Computed values

SnGeO4 (I41/amd)
functional: r²SCAN
calculated smallest direct gap: 2.051 eV

Au2Cu3 (I4/mmm)
functional: r²SCAN
energy of formation: -0.04 eV per atom

Pt7Cu (Fm-3m)
functional: rMS-RPBEl
volume: 14.6 Å³ per atom
experiment: volume 14.77 Å³/atom (diffraction)

ZrCo6Pb4Si2 (P-6m2)
functional: PET-OMat-S (machine-learned potential)
remark: without LO-TO splitting
top optical phonon: 289 cm⁻¹

HfMo8 (I4/mmm)
functional: r²SCAN
density: 10.82 g/cm³
mean distance to the nearest neighbour: 2.702 Å
lattice constant a: 9.560 Å
lattice constant c: 3.178 Å
mean distance from the Hf site to its 8 nearest neighbours: 2.818 Å

Sr2AgSb (Fm-3m)
functional: GGA-PBEsol
shear modulus (Hill average): 25.09 GPa
Young's modulus (Hill average): 61.82 GPa
elastic constant C11: 76.28 GPa
elastic constant C12: 19.46 GPa
elastic constant C44: 23.10 GPa
Poisson's ratio (Hill average): 0.232

Cu2Al9 (P21/c)
functional: EAM (force field)
volume: 15.5 Å³ per atom

TaCoSi (F-43m)
functional: LDA
bulk modulus: 231 GPa

YFeTl5 (I4/mmm)
functional: GGA-PBEsol
bulk modulus: 60 GPa

Au2ZnGeSe4 (Pmn21)
functional: GGA-PBEsol
remark: doubtful: the gap is so narrow that the bands may be inverted
hole mass (harmonic mean over directions): 0.558 m_e

InGaZnO4 (IGZO) (R3m), +3% biaxial strain in the (11-20) plane, other dimensions held
functional: r²SCAN
remark: doubtful
hole mass (harmonic mean over directions): 1.169 m_e

Fr2AsOF5 (I4mm), -2.4% uniaxial strain along [110]
functional: r2SCAN+D4
calculated smallest direct gap: 4.091 eV